formula & space group & system & method & remark & result & measured \\
\hline
TaNi & P4/nmm & - & HSE12s & - & calculated E$_g$ 0.00 eV & - \\
CeAg2Ga & Fm-3m & - & DFT-PBEsol & - & lowest ω$_{opt}$(Γ) (< 0 if imaginary) 94.23 cm^-1 & - \\
BaSrLa$_4$Cd$_2$O$_{10}$ & I422 & - & DFT-PBEsol & - & V/N 15.8 Å³/atom & - \\
Ti$_2$Co & I4/mmm & pressure: 4 GPa & DFT (r2SCAN) & - & V/N 14.1 Å³/atom & Ti2Co (Fd-3m) at ambient pressure: volume 12.70 Å³/atom (diffraction) \\
Sc$_2$Y & P6/mmm & - & HISS & - & calculated E$_g$ 0.00 eV & - \\
zinc-blende CdTe & F-43m & +2.25% shear deformation between [110] and [001] & AK13 & - & calculated lowest direct band-gap energy E$_{dir}$ 1.802 eV & unstrained CdTe (F-43m): band gap 1.45 eV (bulk) \\
MoW2N6 & C222 & - & DFT (r2SCAN) & - & ω$_{max}$(Γ) of the simulation cell 1189 cm^-1; formation energy referenced to the P6422 phases of WN$_2$ and MoN$_2$ 2.893 meV per atom & - \\
Nb$_8$Cu & I4/mmm & - & PET-OMat-S (machine-learned potential) & without LO-TO splitting & highest Γ-point phonon frequency 210 cm^-1 & - \\
Ti2Sn & P63/mmc & - & optB88-vdW & doubtful & density of electronic states g(E) within roughly 0.2 eV on either side of the Fermi level 0.599 states/eV per atom & - \\
Au$_3$SnBiSb & Cmcm & - & r2SCAN+SOC & doubtful: the cell and its end members may not have kept one structure & formation energy referenced to the I4/mmm phases of Au$_3$SnSb$_2$ and Au$_3$SnBi$_2$ 3.241 meV per atom & - \\
SrAgF$_4$ & I4/mcm & - & DFT (r2SCAN) & without LO-TO splitting & highest Γ-point phonon frequency 431 cm^-1 & - \\
W$_2$TiSe$_4$Te$_2$ & P3m1 & - & r2SCAN+rVV10 & - & V/N 23.2 Å³/atom & - \\
La2NiGa & Amm2 & - & vdW-DF-cx & doubtful: it includes the strain energy of another functional's geometry & enthalpy of formation -0.43 eV per atom & - \\
Rb$_2$TeCl$_4$I$_2$ & I4/m & lattice parameters set to Cs$_2$TeCl$_4$I$_2$ values & DFT-PBEsol & - & lowest ω$_{opt}$(Γ) (< 0 if imaginary) 25.02 cm^-1; ε$_∞$ (isotropic average) 4.003; orientationally averaged refractive index in the long-wavelength limit 2.001; double refraction (n$_e$ − n$_o$) 0.369 & - \\
Hf2Sn2O & P4/mmm & - & DFT-PBEsol & without LO-TO splitting & highest Γ-point phonon frequency 500 cm^-1 & - \\
TiPdZn$_2$ & F-43m & - & LAK & - & enthalpy of formation -0.34 eV per atom & - \\